First-principles data

- A15 Nb$_3$Ga: revPBE density of states within about 0.2 eV of the Fermi level 1.475 states/eV per atom
- aluminum arsenide (AlAs): DFT (LDA) calculated smallest direct gap 2.097 eV [measured: smallest direct gap = 2.9 eV (300 K)]
- BeZnSeTe (space group R3m), +3% uniaxial strain along [0001]: DFT-PBEsol lattice constant a 3.952 Å, lattice constant c 20.00 Å, density 5.174 g/cm³, mean distance to the nearest neighbour 2.344 Å, shortest distance from Zn to its first shell of neighbours 2.451 Å, longest distance from Zn to its first shell of neighbours 2.663 Å
- Nb-Mo-Pt compound NbMo$_5$Pt$_2$ (space group P-4m2): DFT-r2SCAN calculated band gap 0.00 eV
- L21 ZrCu$_2$Al: DFT-PBEsol elastic constant C44 68.38 GPa, Poisson's ratio (Hill average) 0.336, longitudinal speed of sound in a polycrystal 5.505 km/s, transverse speed of sound in a polycrystal 2.733 km/s, elastic Debye temperature 372.6 K
- wurtzite CdSe: revPBE hole mass (harmonic mean over directions) 0.206 m_e [measured: hole mass = 0.6 m_e]
- barium silver sulfide (BaAg$_2$S$_2$) (space group P-3m1): PET-OMat-S (machine-learned potential) formation energy -0.87 eV/atom
- ZrTaC2 (space group P4/mmm): DFT-PBEsol shear modulus (Hill average) 207.9 GPa, Young's modulus (Hill average) 503.1 GPa, highest zone-centre vibration of the computed cell 643.2 cm⁻¹, Poisson's ratio (Hill average) 0.209, longitudinal speed of sound in a polycrystal 7.353 km/s, transverse speed of sound in a polycrystal 4.457 km/s
- half-Heusler MgPtSb (space group F-43m): PET-OMAD-S (machine-learned potential) shear modulus (Hill average) 34.70 GPa, Young's modulus (Hill average) 92.81 GPa, elastic constant C11 134.6 GPa, elastic constant C12 75.52 GPa, elastic constant C44 38.64 GPa, Poisson's ratio (Hill average) 0.338
- H-phase Ti$_2$AlN, +1% biaxial strain in the (0001) plane: DFT-PBEsol volume 13.0 Å³/atom
- rocksalt PbS, +3.6% biaxial strain in the (001) plane: DFT-r2SCAN density 7.005 g/cm³, mean distance to the nearest neighbour 2.961 Å, shortest distance from S to its first shell of neighbours 2.961 Å, longest distance from S to its first shell of neighbours 3.095 Å, strain normal to the (001) plane -0.896 % [measured: unstrained PbS (Fm-3m): density = 7.57 g/cm³ (295.55 K, synthetic)]
- Pd-In compound PdIn (space group Pm-3m): DFT-PBEsol electron-phonon coupling constant λ 0.549, electrons' mean free path at 300 K 7.893 nm
- ordered Ta$_{1.5}$Nb$_{0.5}$C (space group P3m1): DFT-PBEsol elastic constant C44 116.0 GPa, Poisson's ratio (Hill average) 0.281, longitudinal speed of sound in a polycrystal 5.751 km/s, transverse speed of sound in a polycrystal 3.174 km/s, elastic Debye temperature 440.5 K
- tetragonal TiH$_2$: rSCAN (remark: doubtful: it includes the strain energy of another functional's geometry) energy relative to the fluorite structure -3.99 meV/atom
- LiBGeO$_4$ (space group I-4): DFT-PBEsol volume 10.0 Å³/atom [measured: volume = 9.99 Å³/atom (diffraction)]
- gamma-TiAl (space group P4/mmm): PET-MAD-S 1.6 (machine-learned potential) (remark: without LO-TO splitting) highest zone-center phonon 334 cm-1